Calculated properties

LaS4Tl5(100) surface (No. 12), thickness t = 16.6 Å / HISS / theoretical band gap Eg: 1.78 eV
AuHf2Rh2(101) surface (No. 127), thickness t = 10.3 Å / optB88-vdW (remark: doubtful: it includes the strain energy of another functional's geometry) / γ_surf: 2.00 J/m^2
Zr2Ta4C5Si (Pm), neutral C vacancy (site 4 of 5), 24-atom cell / hybrid DFT (HSE06) / N(E) within ~0.4 eV of EF: 0.261 states/eV per atom
AlO3Sn(11-20) surface (No. 162), thickness t = 7.5 Å / hybrid DFT (HSE06) (remark: doubtful: a missing or small moment may come from starting with too little spin, or none) / theoretical band gap Eg: 0.00 eV
dicalcium cuprate (No. 71), P-on-O substitution (next to 2 Cu), 1 of 15 replaced / DFT (r2SCAN) (remark: doubtful: the average over energy may be far from the value at the Fermi level itself, and can even change the other way) / N(E) within ~0.4 eV of EF: 0.199 states/eV per atom
AlCdInO4 (No. 74) / hybrid DFT (HSE06) / calculated density: 6.261 g/cc / mean nearest-neighbor separation: 2.001 Å / cell parameter a: 6.015 Å / lattice constant b: 6.348 Å / unit-cell edge length c: 8.841 Å / average distance between In and its 6 nearest neighbours: 2.156 Å
ordered Zr0.5Ti1.5N(010) surface (No. 38), thickness t = 13.9 Å / DFT (LDA) (remark: doubtful: it includes the strain energy of another functional's geometry) / γ_surf: 2.48 J/m^2
TiW3 (Immm), (010) surface, 8.9 Å film / hybrid DFT (HSE06) / theoretical band gap Eg: 0.00 eV
stannite CZGeSe (No. 121) / BEEF-vdW / theoretical largest gap near EF: 0.339 eV / theoretical occupied-unoccupied gap: 0.000 eV; vs measured: Cu2ZnGeSe4 (tetragonal): band gap 1.63 eV
CaNi4Sn2 (I4/mcm) / SG4 / N(E) within ~0.4 eV of EF: 0.693 states/eV per atom
Cu2RuW (No. 123) / DFT (PBEsol) / C33: 279.4 GPa / C44: 131.7 GPa / Voigt-Reuss-Hill Poisson ratio ν_VRH: 0.362 / aggregate compressional wave velocity VP: 5.154 km/s / transverse sound velocity vt of the polycrystalline aggregate: 2.400 km/s / Debye characteristic temperature from elastic data: 342.0 K
spinel tricobalt tetraoxide, neutral Li in an interstitial position, 28 atoms/cell / DFT (r2SCAN) (remark: doubtful: the cell isn't fully relaxed) / net spin magnetisation per cell: 12.96 Bohr magnetons / highest spin magnetic moment among all atomic sites: 2.837 Bohr magnetons
C2CrTi (No. 194) / MS1 / N(E) within ~0.4 eV of EF: 0.202 states/eV per atom
Bi3Cu4In4Sb (No. 215) / BEEF-vdW (remark: doubtful) / N(E) within ~0.4 eV of EF: 0.519 states/eV per atom
nickel monoxide (No. 166), Pb-on-Ni substitution, 1 of 14 replaced / hybrid DFT (HSE06) / theoretical largest gap near EF: 2.876 eV / theoretical occupied-unoccupied gap: 2.876 eV / net spin magnetisation per cell: 2 Bohr magnetons / highest spin magnetic moment among all atomic sites: 1.712 Bohr magnetons; vs measured: undoped NiO (R-3m): band gap 4.0 eV (powder, O K-edge x-ray emission and absorption)
AsBiSb2Sc4 (No. 10), neutral Bi-on-Sc antisite defect (next to 1 As, 2 Bi and 3 Sb), 32-atom cell, chemical potentials of the pure elements / DFT (PBEsol) / energy of formation: 3.34 eV
HfSn3S3Se5 (P3m1), Cl substituting for S (site 3 of 3), 1 in 9 / HSE06+D3(BJ) (remark: doubtful: it includes the strain energy of another functional's geometry) / substitutional energy: 0.13 eV
NO2Ti6(11-20) surface (No. 162), thickness t = 7.7 Å / DFT (r2SCAN) / vacuum work function: 3.51 eV
PbSSe5Sn5 (No. 8) / DFT (r2SCAN) / formation energy per atom: -0.45 eV per atom
CuSb2Yb(100) surface (No. 129), thickness t = 12.9 Å / DFT (r2SCAN) / vacuum work function: 4.17 eV
C2Hf3N2Ti (No. 12), neutral Hf vacancy (site 4 of 4), 48 atoms/cell / DFT (PBEsol) / N(E) within ~0.4 eV of EF: 0.253 states/eV per atom
Hf3N8TaZr3 (No. 166), neutral Zr vacancy, 30 atoms/cell / DFT (r2SCAN) / N(E) within ~0.4 eV of EF: 0.196 states/eV per atom
La2BiTe (I41/amd) / DFT (PBEsol) / C33: 148.2 GPa / C44: 14.55 GPa / Voigt-Reuss-Hill Poisson ratio ν_VRH: 0.285 / aggregate compressional wave velocity VP: 3.574 km/s / transverse sound velocity vt of the polycrystalline aggregate: 1.961 km/s / Debye characteristic temperature from elastic data: 201.0 K
HgSe6Sn5 (No. 12) / DFT (r2SCAN) (remark: doubtful: it includes the strain energy of another functional's geometry) / formation energy per atom: -0.35 eV per atom